First-principles data

When Pa2BaO6 in R32 is calculated with HSE06 hybrid DFT, the calculated electronic band gap is 4.97 eV.
When RbSnSb in Imm2 is calculated with HSE06 hybrid DFT, the calculated direct band gap is 0.98 eV.
When Ti5GeTe2 in I4/mcm is calculated with r2SCAN meta-GGA, the bulk elastic modulus is 128 GPa.
When BiTl2Pd3Y3 in Amm2 is calculated with r2SCAN meta-GGA, the magnetic moment per atom is 0.00 Bohr magnetons per atom.
When Co2ThAs2 in P4/nmm is calculated with r2SCAN meta-GGA, the formation energy is -0.77 eV atom⁻¹.
When ZnSr2O2Cl2 in I4/mmm is calculated with r²SCAN+rVV10, the magnetic moment per atom is 0.00 Bohr magnetons per atom.
When FePO4 (P3121) is measured, the volume is 13.62 Å³/atom (173 K, diffraction). We ran r2SCAN meta-GGA on β-FePO4 and found that its cell volume per atom is 16.0 Å^3/atom.
When C4N4S in P-1 is calculated with r²SCAN+D4, the magnetic moment per atom is 0.00 Bohr magnetons per atom.
When CNCl3 in Pnma is calculated with r²SCAN+rVV10, the density is 1.87 g/cm³, the formation energy with respect to competing phases is 272 meV atom⁻¹ and the cohesion energy is 3.27 eV atom⁻¹.
When Pt2PdLi4O8 in C2/m is calculated with r2SCAN meta-GGA, the magnetic moment per atom is 0.00 Bohr magnetons per atom.
When TlKBr2 in P4/mmm is calculated with HSE06 hybrid DFT, the calculated direct band gap is 3.19 eV.
When Cs2GeBr4 in I4/mmm is calculated with r2SCAN meta-GGA, the density is 3.98 g/cm³, the formation energy with respect to competing phases is 8 meV atom⁻¹ and the cohesion energy is 2.97 eV atom⁻¹.
We ran r2SCAN meta-GGA on RhMnO4 in Cmmm and found that its magnetic moment per atom is 0.35 Bohr magnetons per atom.
We ran r2SCAN meta-GGA on CdHgSiTe4 in I-4 and found that its formation energy is -0.26 eV atom⁻¹.
We ran r2SCAN meta-GGA on WLu in Fd-3m and found that its magnetic moment per atom is 0.00 Bohr magnetons per atom.
We ran r2SCAN meta-GGA on MnZnO3 in R3c and found that its cell volume per atom is 9.4 Å^3/atom.
We ran r²SCAN+rVV10 on Tl2BrCl in Amm2 and found that its density is 6.99 g/cm³, its formation energy with respect to competing phases is 20 meV atom⁻¹ and its cohesion energy is 2.94 eV atom⁻¹.
When MnPO4 in C2/c is calculated with r²SCAN fit to orders, Monte Carlo, the Curie point from a fit to magnetic orderings is 27 K.
When Tl2O3 in R-3c is calculated with r2SCAN meta-GGA (remark: the crystal is unstable), the energy cost of O2 loss is 1.67 eV per molecule.
We ran r2SCAN meta-GGA on ReMnN2 in P63/mmc and found that its maximum on-site magnetic moment is 3.12 μ_B, its saturation magnetization is 0.00 T and its abs(P(E_F)) is 0.0 %.
We ran r2SCAN meta-GGA on BiHgCa in P63mc and found that its formation energy is -0.54 eV atom⁻¹.
When TcCl4 (Pbca) is measured, the density is 3.3 g/cm³. We ran r²SCAN+rVV10 on TcCl4 in P2/c and found that its density is 3.27 g/cm³ and its cohesion energy is 3.42 eV atom⁻¹.
We ran r²SCAN+rVV10 on GaNi6Ge in P-6m2 (remark: the magnetic order is undecided) and found that its magnetic moment per atom is 0.07 Bohr magnetons per atom.
We ran r²SCAN+U on Ni2CdO3 in P-3m1 and found that its magnetic moment per atom is 0.00 Bohr magnetons per atom.
We ran r²SCAN+rVV10 with independent particles and HSE06's gap, where absorption reaches 1 per μm on CaTlI3 in Cmcm (gap: HSE06, wavelength: 589, thickness: 500) (remark: by direct transitions alone, 0.29 eV above the indirect gap) and found that its photon energy at which the absorption coefficient reaches 1 μm⁻¹ is 4.38 eV.
We ran r²SCAN+rVV10 on BaCuF4 in I4/mcm and found that its magnetic moment per atom is 0.00 Bohr magnetons per atom.
When CoAgNa2F6 in P21/c is calculated with r2SCAN meta-GGA, the cell volume per atom is 12.4 Å^3/atom.
When AlCr6V in P4/mmm is calculated with DFT (PBE), the density is 6.54 g/cm³, the formation energy with respect to competing phases is 71 meV atom⁻¹, the cohesion energy is 4.20 eV atom⁻¹ and the density of states at the Fermi energy is 0.74 per eV per atom.
We ran r²SCAN+rVV10 on Tl3KCl4 in P4/mmm and found that its formation energy is -1.47 eV atom⁻¹.
We ran r²SCAN+U on TcV2TiO8 in C2/m and found that its cell volume per atom is 10.3 Å^3/atom.
We ran r2SCAN meta-GGA on LiCo4GaSe6 in P63 and found that its cell volume per atom is 22.0 Å^3/atom.
When TiSrLi2O4 in P63cm is calculated with HSE06 hybrid DFT, the cell volume per atom is 12.9 Å^3/atom.